We ran r²SCAN on an Ag(Ir) center (next to 8 Cu, 2 Ir and 2 Pt) in monoclinic Cu4Ir3Pt (No. 12) (dopant: Ag, 16.7%) and found that its length of lattice vector a is 7.452 Å, its b lattice parameter is 7.539 Å, its c-axis length is 5.297 Å, its mean distance between the dopant and its 12 nearest neighbours is 2.691 Å and its relative change in volume per atom is 1.197 %. We ran r²SCAN on rhombohedral AlCaGaIr (No. 160) and found that its length of lattice vector a is 4.282 Å, its c-axis length is 15.77 Å, its D_calc is 6.546 g/cm3, its mean NN distance is 2.635 Å and its minimum atomic pair distance r_min is 2.479 Å. We ran r²SCAN on tetragonal F6NaPdTl2 (No. 139) and found that its length of lattice vector a is 5.947 Å, its c-axis length is 8.846 Å, its D_calc is 6.923 g/cm3, its mean NN distance is 2.237 Å and its minimum atomic pair distance r_min is 1.964 Å. When orthorhombic AgCu9 (No. 47) is calculated with r²SCAN, the length of lattice vector a is 2.583 Å, the b lattice parameter is 3.574 Å, the c-axis length is 13.06 Å, the D_calc is 9.359 g/cm3, the mean NN distance is 2.513 Å and the minimum atomic pair distance r_min is 2.494 Å. We ran r²SCAN on a Zn(Si) center in wurtzite-stannite Cu2HgSe4Si (1 in every 4 substituted) and found that its length of lattice vector a is 8.031 Å, its b lattice parameter is 6.836 Å, its c-axis length is 6.605 Å, its mean distance between the dopant and its 4 nearest neighbours is 2.421 Å and its relative change in volume per atom is 0.603 %. We ran r²SCAN on a Cd(Zn) center in tetragonal Mg5O6Zn (No. 123) (1 in every 4 substituted) and found that its length of lattice vector a is 2.999 Å, its c-axis length is 12.74 Å, its mean distance between the dopant and its 6 nearest neighbours is 2.226 Å and its relative change in volume per atom is 1.866 %. When PrNiGe2 (Cmcm) is calculated with PBEsol, the length of lattice vector a is 4.163 Å, the b lattice parameter is 16.51 Å, the c-axis length is 4.164 Å, the D_calc is 8.004 g/cm3, the mean NN distance is 2.524 Å and the minimum atomic pair distance r_min is 2.294 Å. When it is measured, a = 4.235, b = 16.8, c = 4.212 Å (powder X-ray diffraction, on the paper's own axes). When tetragonal Al4CoRh3 (No. 123) is calculated with r²SCAN, the length of lattice vector a is 2.954 Å and the c-axis length is 11.71 Å. We ran r²SCAN on a N(C) center in hexagonal C2CrTi (No. 194) (1 in every 16 substituted) and found that its length of lattice vector a is 2.928 Å, its c-axis length is 9.726 Å, its mean distance between the dopant and its 7 nearest neighbours is 2.123 Å and its relative change in volume per atom is -0.249 %. We ran r²SCAN on orthorhombic H4Li3Rh (No. 63) and found that its length of lattice vector a is 3.748 Å, its b lattice parameter is 8.893 Å and its c-axis length is 8.787 Å. We ran r²SCAN on a C(B) center (6-fold site) in hexagonal B8Ru6Ta7 (No. 175) (1 in every 16 substituted) and found that its length of lattice vector a is 9.498 Å, its c-axis length is 3.118 Å, its mean distance between the dopant and its 6 nearest neighbours is 2.181 Å and its relative change in volume per atom is -0.120 %. We ran r²SCAN on a P(Se) center (site 2 of 2) in monoclinic Pb3S2Se (No. 8) (1 in every 6 substituted) and found that its length of lattice vector a is 16.79 Å, its b lattice parameter is 4.145 Å, its c-axis length is 10.44 Å, its mean distance between the dopant and its 6 nearest neighbours is 2.955 Å and its relative change in volume per atom is -2.411 %. We ran r²SCAN on rock-salt lanthanum monoselenide (No. 225) and found that its length of lattice vector a is 6.107 Å, its D_calc is 6.353 g/cm3, its mean NN distance is 3.054 Å and its average distance from Se to its 6 nearest neighbors is 3.054 Å. As measured, it has a = 6.066 Å (NaCl type). When a Ge(As) center (next to 3 Ir and 6 Zr) in trigonal AsIrZr (No. 157) (1 in every 9 substituted) is calculated with r²SCAN, the length of lattice vector a is 6.577 Å, the c-axis length is 4.016 Å, the mean distance between the dopant and its 9 nearest neighbours is 2.712 Å and the relative change in volume per atom is 0.016 %. We ran r²SCAN on Ta substituting for Ag in AgGaTe2 (I-42d) (1 in 8) and found that its length of lattice vector a is 6.346 Å, its c-axis length is 12.33 Å, its mean distance between the dopant and its 4 nearest neighbours is 2.663 Å and its relative change in volume per atom is 1.105 %. When Bi substituting for Pb (site 1 of 2) in SrCaPb2Te4 (P2/m) (1 in 8) is calculated with HSE06, the length of lattice vector a is 8.086 Å, the b lattice parameter is 4.611 Å, the c-axis length is 8.046 Å, the mean distance between the dopant and its 6 nearest neighbours is 3.310 Å and the relative change in volume per atom is 0.367 %. When a (001)-oriented film of GeHfNb2 (~8 Å thick, indexed on the ordered crystal's axes) is calculated with PBEsol, the length of lattice vector a is 3.575 Å, the b lattice parameter is 19.62 Å, the mean NN distance is 2.696 Å and the out-of-plane distance between the outermost atoms is 6.249 Å. When tetragonal Ge3Si5 (No. 121) is calculated with r²SCAN, the length of lattice vector a is 5.524 Å and the c-axis length is 11.02 Å. When a Pd(Ni) center (site 2 of 4) in trigonal Co5IrNi4 (No. 156) (dopant: Pd, 8.33%) is calculated with PBEsol, the length of lattice vector a is 2.528 Å, the c-axis length is 20.06 Å, the mean distance between the dopant and its 12 nearest neighbours is 2.575 Å and the relative change in volume per atom is 1.278 %. We ran PBEsol on a Mo(Nb) center (14-fold site) in tetragonal FeNb4Ta3 (No. 123) (1 in every 16 substituted) and found that its length of lattice vector a is 3.215 Å, its c-axis length is 12.85 Å, its mean distance between the dopant and its 14 nearest neighbours is 2.911 Å and its relative change in volume per atom is -0.448 %. We ran r²SCAN on a Bi(Sn) center in orthorhombic GeSi2Sn (No. 44) (1 in every 8 substituted) and found that its length of lattice vector a is 4.096 Å, its b lattice parameter is 13.45 Å, its c-axis length is 7.081 Å, its mean distance between the dopant and its 4 nearest neighbours is 2.723 Å and its relative change in volume per atom is 0.905 %. We ran r2SCAN+rVV10 on a Mo(Sn) center in rhombohedral Sb2SnTe4 (No. 166) (1 in every 4 substituted) and found that its length of lattice vector a is 4.343 Å, its c-axis length is 41.23 Å, its mean distance between the dopant and its 6 nearest neighbours is 2.864 Å and its relative change in volume per atom is -1.537 %. When a S(Te) center in trigonal GeO6PbTe (No. 149) (1 in every 6 substituted) is calculated with r²SCAN, the length of lattice vector a is 5.044 Å, the c-axis length is 5.481 Å, the mean distance between the dopant and its 6 nearest neighbours is 1.691 Å and the relative change in volume per atom is -2.245 %. When a Si(N) center (next to 4 Al) in tetragonal Al3Ga2N4P (No. 119) (1 in every 20 substituted) is calculated with r²SCAN, the length of lattice vector a is 3.294 Å, the c-axis length is 23.26 Å, the mean distance between the dopant and its 4 nearest neighbours is 2.255 Å and the relative change in volume per atom is 3.333 %. We ran PBEsol on monoclinic Gd2Ge2O7 (gadolinium digermanate) (No. 12) and found that its length of lattice vector a is 7.074 Å, its b lattice parameter is 9.222 Å and its c-axis length is 4.971 Å. We ran PBEsol on a Ru(Al) center in cubic AlN (aluminium nitride) (No. 216) (dopant: Ru, 6.25%) and found that its length of lattice vector a is 4.396 Å, its mean distance between the dopant and its 4 nearest neighbours is 2.007 Å and its relative change in volume per atom is 1.241 %. When a Ru(Pd) center in hexagonal palladium monotelluride (1 in every 16 substituted) is calculated with r²SCAN, the length of lattice vector a is 4.167 Å, the c-axis length is 5.747 Å, the mean distance between the dopant and its 8 nearest neighbours is 2.766 Å and the relative change in volume per atom is -0.587 %. We ran HSE06 on a S(O) center in rhombohedral FeLa2LiO6 (No. 148) (dopant: S, 8.33%) (remark: not the ground state) and found that its length of lattice vector a is 5.577 Å, its c-axis length is 13.69 Å, its mean distance between the dopant and its 2 nearest neighbours is 2.282 Å and its relative change in volume per atom is 8.533 %. We ran r2SCAN+rVV10 on Ta substituting for In in Bi2Te3-type In2Te3 (R-3m) (25% Ta) and found that its length of lattice vector a is 4.091 Å, its c-axis length is 30.95 Å, its mean distance between the dopant and its 6 nearest neighbours is 2.874 Å and its relative change in volume per atom is -2.974 %. When Ta substituting for Zr in ZrAgIn2 (P4/mmm) (1 in 8) is calculated with r²SCAN, the length of lattice vector a is 4.423 Å, the c-axis length is 4.210 Å, the mean distance between the dopant and its 12 nearest neighbours is 3.045 Å and the relative change in volume per atom is -0.994 %. We ran HSE06 on In substituting for Ga (site 2 of 5) in Ga5Al3N8 (Pm) (10% In) and found that its length of lattice vector a is 5.137 Å, its b lattice parameter is 3.175 Å, its c-axis length is 11.01 Å, its mean distance between the dopant and its 4 nearest neighbours is 2.094 Å and its relative change in volume per atom is 2.054 %. When orthorhombic Ge2Hf2PdZn (No. 26) is calculated with r²SCAN, the length of lattice vector a is 3.917 Å, the b lattice parameter is 7.760 Å and the c-axis length is 6.607 Å.